DFT results

At the PBE+U level, Li2FeOF3 in No. 76 shows a magnetization M of 0.00 μB per atom. At the HSE06 level, 3C-carborundum shows a calculated smallest direct gap of 5.835 eV. Experiment gives SiC (F-43m) a smallest direct gap of 6.0 eV (3C, 298 K). According to MACE-MPA-0 (machine-learned potential), ordered GaTa0.5Nb0.5O4 in No. 119 has an elastic constant C44 of 53.96 GPa, a Poisson's ratio (Voigt–Reuss–Hill average) of 0.349, a longitudinal wave velocity of the polycrystalline aggregate of 6.920 km s⁻¹, a shear sound speed (polycrystalline) of 3.333 km s⁻¹ and a Debye temperature derived from elastic moduli of 495.7 K. At the PBEsol level, cuprite (red copper oxide) shows a calculated bandgap energy of 0.56 eV. When Cu2O (Pn-3m) is measured, the band gap is 2.06 eV (cuprite). At the non-SCC DFTB (tight binding) level, orthorhombic tridymite (silicon(IV) oxide) in No. 20 (+1.5% [010] uniaxial strain) shows an average volume per atom of 14.0 Å3/atom. As measured, unstrained SiO2 (C2221) has a volume of 15.08 Å³/atom (diffraction). At the LDA level, LiF in F-43m shows an enthalpy of formation of -3.16 eV/atom. Experiment gives LiF (Fm-3m) a formation enthalpy of -145.57 kcal/mol (298 K). At the HSE06@PBE level, Ge2N2O in No. 36 shows a calculated bandgap energy of 4.00 eV. According to PBEsol+D3, ordered In0.25Ga0.25Al0.5N in No. 8 (biaxially strained by +2% in the (001) plane) has a calculated smallest direct gap of 1.601 eV. According to PBE, Zn4InScO7 in No. 194 has a m_e* of 0.21 m0. According to PBE, LaScSb2O6 in No. 160 has an ε(0) of 10.8. According to PBEsol, molybdenum monophosphide (MoP) in No. 109 has an elastic constant C13 of 167.3 GPa, an elastic constant C33 of 326.6 GPa, an elastic constant C44 of 111.3 GPa, a Poisson's ratio (Voigt–Reuss–Hill average) of 0.284, a longitudinal wave velocity of the polycrystalline aggregate of 7.341 km s⁻¹ and a shear sound speed (polycrystalline) of 4.031 km s⁻¹. At the r2SCAN+D3(BJ) level, Ga4P3As in P-4m2 (-2.4% biaxial strain in the (001) plane) shows an average volume per atom of 20.3 Å3/atom. At the vdW-DF-C09 level, marcasite-type ruthenium diantimonide (remark: doubtful: the gap is so narrow that the bands may be crossed or inverted) shows a calculated smallest direct gap of 0.481 eV. Measurements on RuSb2 (Pnnm) find a smallest direct gap of 0.79 eV (orthorhombic marcasite-type, single crystal, along c, infrared reflectivity). At the SevenNet-0 (machine-learned potential) level, BaCdF4 in No. 166 shows an elastic constant C11 of 77.54 GPa, an elastic constant C12 of 73.16 GPa, an elastic constant C13 of 56.96 GPa, an elastic constant C33 of 105.8 GPa and an elastic constant C44 of 29.54 GPa. According to PBE, In3CuSn in No. 8 has an average volume per atom of 24.2 Å3/atom. According to MACE-MPA-0 (machine-learned potential), ordered Hf0.5Zr0.5NbO4 in No. 6 has a minimum optical phonon frequency ω_min at the Γ point (imaginary modes negative) of 23.15 cm^-1. At the revPBE level, TiW in No. 221 (biaxially strained by -0.5% in the (001) plane) shows an average DOS within approximately ±0.2 eV of the Fermi level of 1.612 states/eV per atom and a mean magnitude of the group velocity on the Fermi surface of 4.587 10⁵ m/s. According to PET-OMat-S (machine-learned potential), ordered Hf0.5Zr0.5TaSi2 in No. 6 has a compression modulus of 165 GPa. At the PBEsol level, NiPtAg6Cu8 in No. 6 (biaxially strained by +2.4% in the (010) plane) (remark: doubtful) shows a strain-induced change in total energy of 11.47 meV atom⁻¹. According to RPBE, InGaPSb in P3m1 has an average volume per atom of 29.3 Å3/atom. At the r2SCAN level, WZ indium monophosphide (+1% [0001] uniaxial strain) shows a minimum optical phonon frequency ω_min at the Γ point (imaginary modes negative) of 54.90 cm^-1. According to SevenNet-l3i5 (machine-learned potential), VAl in No. 123 (remark: without LO-TO splitting) has a maximum zone-center phonon frequency (no LO-TO splitting) of 307 cm^-1. At the LDA level, B2 ScAl in No. 221 shows a Poisson's ratio (Voigt–Reuss–Hill average) of 0.275. According to PBEsol, Si3GeSn2 in No. 8 (-0.75% [001] uniaxial strain) has a strain-induced change in total energy of 0.483 meV atom⁻¹ and a uniaxial stress (tension positive) of -0.798 GPa. At the GFN1-xTB (tight binding) level, ordered Si0.5Sn0.5 in No. 186 shows a shear modulus (VRH average) of 22.48 GPa, an isotropic Young's modulus in the Voigt–Reuss–Hill (VRH) scheme of 60.32 GPa, an elastic constant C11 of 92.62 GPa, an elastic constant C12 of 51.53 GPa, an elastic constant C13 of 40.67 GPa and an elastic constant C33 of 122.3 GPa. According to PET-MAD-S 1.6 (machine-learned potential), CuBiNF in No. 156 has an enthalpy of formation of -0.25 eV/atom. At the HSE06@PBE level, In2O3 in R3m shows a calculated smallest direct gap of 2.216 eV. In the lab, In2O3 (cubic, Ia-3) shows a band gap of 2.8 eV. According to PBE, ordered Ge0.5Si0.5O2 in No. 113 has an ε(0) of 13.8. At the PET-OMAD-S (machine-learned potential) level, Pt3S2Se4 in No. 8 (remark: doubtful: it includes the strain energy of another functional's geometry) shows an enthalpy of formation of -0.41 eV/atom. According to revPBE, La2FeAlO6 in R-3 (remark: not the ground state) has a largest local spin magnetic moment μ_spin of 3.969 μ_B. At the PBE level, TiSiC2 in R3m shows a calculated bandgap energy of 1.28 eV. According to MACE-MPA-0 (machine-learned potential), GeAs2S2Te2 in Cm (remark: without LO-TO splitting) has a maximum zone-center phonon frequency (no LO-TO splitting) of 360 cm^-1.